Q: What does GGA-PBEsol give for Fe2TeSeS2 (space group Pm) (1 + 1 superlattice) (remark: doubtful: the gap is so narrow that the bands may be inverted)?
A: The harmonic average of the effective mass of holes over crystal directions is 0.679 m_0.

Task: estimate the GGA-PBEsol result for InGaSb₂ (space group P3m1, no. 156) (1 + 1 superlattice).
Answer: mean atomic volume 31.6 A^3/atom

Task: estimate the r2SCAN meta-GGA result for a free-standing 2D crystal of Sb₂Se₂Te (remark: doubtful).
Answer: ionization energy 5.06 eV

Q: What does optB88-vdW give for PtPdTe₂S₂ (space group Pm, no. 6)?
A: The near-Fermi-level density of states (DOS, window half-width ≈ 0.4 eV) is 0.300 states/eV per atom.

Q: What does PET-OMAD-S (machine-learned potential) give for MgPtTlSi (space group P63mc)?
A: The highest Γ-point phonon frequency of the simulation cell is 374.4 cm-1.

Task: estimate the PET-MAD-S 1.6 (machine-learned potential) result for fluorite-type strontium dichloride (space group Fm3̄m, no. 225).
Answer: longitudinal sound speed in the polycrystalline material 4.362 km s⁻¹, S-wave velocity of the polycrystalline material 2.199 km s⁻¹ and Debye temperature from elastic constants 240.4 K
In the lab, it shows a longitudinal speed of sound of 4.122 km/s (fluorite), a transverse speed of sound of 2.25 km/s (195 K, orientational average) and a Debye temperature of 236.7 K (fluorite, single crystal, 298 K, from elastic constants, isotropic Hill average from single-crystal elastic constants, Brillouin scattering).

Task: estimate the PBE+D3 result for zinc blende gallium monophosphide (space group F4̄3m, no. 216) (remark: doubtful).
Answer: average electron effective mass 0.19 m_0
As measured, it has an electron mass of 0.25 m_e (n-type, cyclotron mass, B along [100], pulsed-field cyclotron resonance).

Q: What does PET-MAD-S 1.6+D3(BJ) (machine-learned potential) give for Cs2MgCdBr6 (space group P-3m1) (1 + 1 superlattice)?
A: The mean atomic volume is 32.9 A^3/atom.